Calculated properties

We ran Boltzmann equation in the hybrid HSE06 on barium zirconium borate (BaZr(BO3)2) (space group R-3c, rhombohedral) and found that its share of the lattice thermal conductivity that is tunnelling between modes at 300 K by the Boltzmann equation in HSE06 is 17.27 %, its ratio of the best direction's lattice thermal conductivity to the worst's at 300 K by the Boltzmann equation in HSE06 is 1.34, its lattice thermal conductivity in its worst direction at 300 K by the Boltzmann equation in HSE06 is 1.84 W/(m K), its mean width of the phonons, as a share of their frequency, in HSE06 at 300 K is 3.4 % and its mean lattice thermal conductivity at 300 K by the Boltzmann equation in HSE06 is 2.26 W/(m K). We ran Boltzmann equation in the hybrid HSE06 on Mg2Al3CrS8 (space group R-3m, rhombohedral) and found that its share of the lattice thermal conductivity that is tunnelling between modes at 300 K by the Boltzmann equation in HSE06 is 3.40 % and its mean width of the phonons, as a share of their frequency, at 300 K by the Boltzmann equation in HSE06 is 1.04 %. We ran Boltzmann equation in the hybrid HSE06 on FeB2 (space group Pnma) and found that its share of the lattice thermal conductivity that is tunnelling between modes at 300 K by the Boltzmann equation in HSE06 is 0.42 %, its ratio of the lattice thermal conductivity in HSE06 at 300 K in the best direction to that in the worst is 1.09, its lattice thermal conductivity in HSE06 at 300 K in the worst direction is 52.63 W/(m K), its mean width of the phonons, as a share of their frequency, in HSE06 at 300 K is 0.4 % and its mean lattice thermal conductivity at 300 K by the Boltzmann equation in HSE06 is 54.99 W/(m K). When chalcopyrite magnesium germanium diphosphide is calculated with Boltzmann equation in the hybrid HSE06, the share of the lattice thermal conductivity that is tunnelling between modes at 300 K by the Boltzmann equation in HSE06 is 0.88 %, the ratio of the best direction's lattice thermal conductivity to the worst's at 300 K by the Boltzmann equation in HSE06 is 1.14, the lattice thermal conductivity in its worst direction at 300 K by the Boltzmann equation in HSE06 is 23.16 W/(m K), the mean width of the phonons, as a share of their frequency, at 300 K by the Boltzmann equation in HSE06 is 0.67 %, the mean lattice thermal conductivity at 300 K by the Boltzmann equation in HSE06 is 24.22 W/(m K) and the mean lattice thermal conductivity in HSE06 at 300 K in grains of 20 nm is 4.76 W/(m K). We ran Boltzmann equation in the hybrid HSE06 on ZnAlPS (space group R3m, rhombohedral) and found that its share of the lattice thermal conductivity that is tunnelling between modes at 300 K by the Boltzmann equation in HSE06 is 0.41 %, its ratio of the best direction's lattice thermal conductivity to the worst's at 300 K by the Boltzmann equation in HSE06 is 1.18, its lattice thermal conductivity in its worst direction at 300 K by the Boltzmann equation in HSE06 is 19.70 W/(m K), its mean width of the phonons, as a share of their frequency, in HSE06 at 300 K is 0.8 % and its mean lattice thermal conductivity in HSE06 at 300 K is 22.1 W/(m K). When ZrCuSiAs-type LaZnAsO (space group P4/nmm, tetragonal) is calculated with Boltzmann equation in the hybrid HSE06, the share of the lattice thermal conductivity that is tunnelling between modes at 300 K by the Boltzmann equation in HSE06 is 1.94 %, the ratio of the best direction's lattice thermal conductivity to the worst's at 300 K by the Boltzmann equation in HSE06 is 2.58, the lattice thermal conductivity in its worst direction at 300 K by the Boltzmann equation in HSE06 is 3.03 W/(m K), the mean width of the phonons, as a share of their frequency, at 300 K by the Boltzmann equation in HSE06 is 1.87 % and the mean lattice thermal conductivity in HSE06 at 300 K is 6.22 W/(m K). When V2O3F3 (space group P1, triclinic) is calculated with Boltzmann equation in the hybrid HSE06, the share of the lattice thermal conductivity that is tunnelling between modes at 300 K by the Boltzmann equation in HSE06 is 7.53 % and the mean width of the phonons, as a share of their frequency, in HSE06 at 300 K is 3.0 %. When AgIn3Sb2Te2 (space group P-4m2, tetragonal) is calculated with Boltzmann equation in the hybrid HSE06, the share of the lattice thermal conductivity that is tunnelling between modes at 300 K by the Boltzmann equation in HSE06 is 2.09 % and the mean width of the phonons, as a share of their frequency, at 300 K by the Boltzmann equation in HSE06 is 2.46 %. We ran Boltzmann equation in the hybrid HSE06 on B3 magnesia and found that its share of the lattice thermal conductivity that is tunnelling between modes at 300 K by the Boltzmann equation in HSE06 is 1.00 %, its ratio of the best direction's lattice thermal conductivity to the worst's at 300 K by the Boltzmann equation in HSE06 is 1.00, its lattice thermal conductivity in its worst direction at 300 K by the Boltzmann equation in HSE06 is 122.92 W/(m K), its mean width of the phonons, as a share of their frequency, at 300 K by the Boltzmann equation in HSE06 is 0.40 % and its mean lattice thermal conductivity in HSE06 at 300 K is 122.9 W/(m K). As measured, MgO (Fm-3m) has a thermal conductivity of 60 W/(m K) (295 K). When Ca2ScSbO6 (space group P2_1/c, monoclinic) is calculated with Boltzmann equation in the hybrid HSE06, the share of the lattice thermal conductivity that is tunnelling between modes at 300 K by the Boltzmann equation in HSE06 is 8.00 %, the ratio of the best direction's lattice thermal conductivity to the worst's at 300 K by the Boltzmann equation in HSE06 is 1.09, the lattice thermal conductivity in its worst direction at 300 K by the Boltzmann equation in HSE06 is 6.48 W/(m K), the mean width of the phonons, as a share of their frequency, at 300 K by the Boltzmann equation in HSE06 is 1.90 % and the mean lattice thermal conductivity in HSE06 at 300 K is 6.7 W/(m K). We ran Boltzmann equation in the hybrid HSE06 on CdInSbTe (space group R3m) and found that its share of the lattice thermal conductivity that is tunnelling between modes at 300 K by the Boltzmann equation in HSE06 is 0.77 %, its ratio of the best direction's lattice thermal conductivity to the worst's at 300 K by the Boltzmann equation in HSE06 is 1.09, its lattice thermal conductivity in its worst direction at 300 K by the Boltzmann equation in HSE06 is 6.19 W/(m K), its mean width of the phonons, as a share of their frequency, at 300 K by the Boltzmann equation in HSE06 is 1.38 % and its mean lattice thermal conductivity in HSE06 at 300 K is 6.5 W/(m K). We ran Boltzmann equation in the hybrid HSE06 on double perovskite Sr2LuBiO6 and found that its share of the lattice thermal conductivity that is tunnelling between modes at 300 K by the Boltzmann equation in HSE06 is 10.88 %, its ratio of the best direction's lattice thermal conductivity to the worst's at 300 K by the Boltzmann equation in HSE06 is 1.09, its lattice thermal conductivity in HSE06 at 300 K in the worst direction is 3.69 W/(m K), its mean width of the phonons, as a share of their frequency, at 300 K by the Boltzmann equation in HSE06 is 2.85 % and its mean lattice thermal conductivity at 300 K by the Boltzmann equation in HSE06 is 3.81 W/(m K). When alpha-Ga4GeO8 is calculated with Boltzmann equation in the hybrid HSE06, the share of the lattice thermal conductivity that is tunnelling between modes at 300 K by the Boltzmann equation in HSE06 is 2.59 %, the ratio of the best direction's lattice thermal conductivity to the worst's at 300 K by the Boltzmann equation in HSE06 is 2.41, the lattice thermal conductivity in its worst direction at 300 K by the Boltzmann equation in HSE06 is 9.20 W/(m K), the mean width of the phonons, as a share of their frequency, at 300 K by the Boltzmann equation in HSE06 is 1.46 % and the mean lattice thermal conductivity in HSE06 at 300 K is 14.9 W/(m K). We ran Boltzmann equation in the hybrid HSE06 on Sr2ZnS3 (space group Pnma, orthorhombic) and found that its share of the lattice thermal conductivity that is tunnelling between modes at 300 K by the Boltzmann equation in HSE06 is 11.46 %, its ratio of the best direction's lattice thermal conductivity to the worst's at 300 K by the Boltzmann equation in HSE06 is 2.05, its lattice thermal conductivity in HSE06 at 300 K in the worst direction is 1.28 W/(m K), its mean width of the phonons, as a share of their frequency, at 300 K by the Boltzmann equation in HSE06 is 2.29 % and its mean lattice thermal conductivity at 300 K by the Boltzmann equation in HSE06 is 1.77 W/(m K). We ran Boltzmann equation in the hybrid HSE06 on SiPN3 (space group P21) and found that its share of the lattice thermal conductivity that is tunnelling between modes at 300 K by the Boltzmann equation in HSE06 is 0.11 %, its ratio of the lattice thermal conductivity in HSE06 at 300 K in the best direction to that in the worst is 1.14, its lattice thermal conductivity in HSE06 at 300 K in the worst direction is 104.69 W/(m K), its mean width of the phonons, as a share of their frequency, in HSE06 at 300 K is 0.3 % and its mean lattice thermal conductivity at 300 K by the Boltzmann equation in HSE06 is 112.07 W/(m K). We ran Boltzmann equation in the hybrid HSE06 on tetragonal strontium tungsten oxide and found that its share of the lattice thermal conductivity that is tunnelling between modes at 300 K by the Boltzmann equation in HSE06 is 9.66 %, its ratio of the best direction's lattice thermal conductivity to the worst's at 300 K by the Boltzmann equation in HSE06 is 1.04, its lattice thermal conductivity in its worst direction at 300 K by the Boltzmann equation in HSE06 is 2.50 W/(m K), its mean width of the phonons, as a share of their frequency, at 300 K by the Boltzmann equation in HSE06 is 2.43 % and its mean lattice thermal conductivity in HSE06 at 300 K is 2.57 W/(m K). As measured, SrWO4 (I41/a) has a thermal conductivity of 3 W/(m K) (single crystal, 298 K). When MgHf2O5 (space group Cmcm) is calculated with Boltzmann equation in the hybrid HSE06, the share of the lattice thermal conductivity that is tunnelling between modes at 300 K by the Boltzmann equation in HSE06 is 3.45 %, the ratio of the best direction's lattice thermal conductivity to the worst's at 300 K by the Boltzmann equation in HSE06 is 1.38, the lattice thermal conductivity in its worst direction at 300 K by the Boltzmann equation in HSE06 is 8.86 W/(m K), the mean width of the phonons, as a share of their frequency, in HSE06 at 300 K is 2.5 % and the mean lattice thermal conductivity in HSE06 at 300 K is 10.8 W/(m K). When zinc(II) selenide (ZnSe) (space group P6_3mc, hexagonal) is calculated with Boltzmann equation in the hybrid HSE06, the share of the lattice thermal conductivity that is tunnelling between modes at 300 K by the Boltzmann equation in HSE06 is 2.36 %, the ratio of the best direction's lattice thermal conductivity to the worst's at 300 K by the Boltzmann equation in HSE06 is 1.28, the lattice thermal conductivity in HSE06 at 300 K in the worst direction is 12.2 W/(m K), the mean width of the phonons, as a share of their frequency, at 300 K by the Boltzmann equation in HSE06 is 0.91 % and the mean lattice thermal conductivity at 300 K by the Boltzmann equation in HSE06 is 14.53 W/(m K). In experiments on ZnSe (F-43m), the thermal conductivity is 19 W/(m K) (300 K). We ran Boltzmann equation in the hybrid HSE06 on Zn2GeSiN4 (space group Pmn2_1, orthorhombic) and found that its share of the lattice thermal conductivity that is tunnelling between modes at 300 K by the Boltzmann equation in HSE06 is 0.33 %, its ratio of the best direction's lattice thermal conductivity to the worst's at 300 K by the Boltzmann equation in HSE06 is 1.26, its lattice thermal conductivity in HSE06 at 300 K in the worst direction is 50.6 W/(m K), its mean width of the phonons, as a share of their frequency, at 300 K by the Boltzmann equation in HSE06 is 0.56 % and its mean lattice thermal conductivity at 300 K by the Boltzmann equation in HSE06 is 58.43 W/(m K). When K2NiF4-type CaNdAlO4 (space group I4mm, tetragonal) is calculated with Boltzmann equation in the hybrid HSE06, the share of the lattice thermal conductivity that is tunnelling between modes at 300 K by the Boltzmann equation in HSE06 is 8.23 %, the ratio of the best direction's lattice thermal conductivity to the worst's at 300 K by the Boltzmann equation in HSE06 is 1.36, the lattice thermal conductivity in HSE06 at 300 K in the worst direction is 5.47 W/(m K), the mean width of the phonons, as a share of their frequency, at 300 K by the Boltzmann equation in HSE06 is 2.98 % and the mean lattice thermal conductivity at 300 K by the Boltzmann equation in HSE06 is 6.77 W/(m K). When corundum-type Mg4Ta2O9 (space group P-3c1, trigonal) is calculated with Boltzmann equation in the hybrid HSE06, the share of the lattice thermal conductivity that is tunnelling between modes at 300 K by the Boltzmann equation in HSE06 is 7.66 %, the ratio of the best direction's lattice thermal conductivity to the worst's at 300 K by the Boltzmann equation in HSE06 is 1.14, the lattice thermal conductivity in its worst direction at 300 K by the Boltzmann equation in HSE06 is 6.86 W/(m K), the mean width of the phonons, as a share of their frequency, at 300 K by the Boltzmann equation in HSE06 is 1.73 %, the mean lattice thermal conductivity at 300 K by the Boltzmann equation in HSE06 is 7.19 W/(m K) and the mean lattice thermal conductivity in HSE06 at 300 K in grains of 20 nm is 2.58 W/(m K). We ran Boltzmann equation in the hybrid HSE06 on Hf3Ni3Sb4 (space group I-43d, cubic) and found that its share of the lattice thermal conductivity that is tunnelling between modes at 300 K by the Boltzmann equation in HSE06 is 6.30 %, its ratio of the best direction's lattice thermal conductivity to the worst's at 300 K by the Boltzmann equation in HSE06 is 1.00, its lattice thermal conductivity in its worst direction at 300 K by the Boltzmann equation in HSE06 is 3.30 W/(m K), its mean width of the phonons, as a share of their frequency, at 300 K by the Boltzmann equation in HSE06 is 0.94 % and its mean lattice thermal conductivity in HSE06 at 300 K is 3.3 W/(m K). Experiment gives it a thermal conductivity of 2.7 W/(m K) (polycrystal, 295 K, measured total thermal conductivity). We ran Boltzmann equation in the hybrid HSE06 on MgZn3Se4 (space group I-42m, tetragonal) and found that its share of the lattice thermal conductivity that is tunnelling between modes at 300 K by the Boltzmann equation in HSE06 is 1.00 %, its ratio of the best direction's lattice thermal conductivity to the worst's at 300 K by the Boltzmann equation in HSE06 is 1.00, its lattice thermal conductivity in its worst direction at 300 K by the Boltzmann equation in HSE06 is 12.92 W/(m K), its mean width of the phonons, as a share of their frequency, at 300 K by the Boltzmann equation in HSE06 is 0.80 %, its mean lattice thermal conductivity at 300 K by the Boltzmann equation in HSE06 is 12.93 W/(m K) and its mean lattice thermal conductivity in HSE06 at 300 K in grains of 20 nm is 2.84 W/(m K). We ran Boltzmann equation in the hybrid HSE06 on CaZn2As2 (space group P-3m1, trigonal) and found that its share of the lattice thermal conductivity that is tunnelling between modes at 300 K by the Boltzmann equation in HSE06 is 3.55 %, its ratio of the best direction's lattice thermal conductivity to the worst's at 300 K by the Boltzmann equation in HSE06 is 1.51, its lattice thermal conductivity in its worst direction at 300 K by the Boltzmann equation in HSE06 is 3.24 W/(m K), its mean width of the phonons, as a share of their frequency, at 300 K by the Boltzmann equation in HSE06 is 2.05 %, its mean lattice thermal conductivity at 300 K by the Boltzmann equation in HSE06 is 4.34 W/(m K) and its mean lattice thermal conductivity in HSE06 at 300 K in grains of 20 nm is 2.01 W/(m K).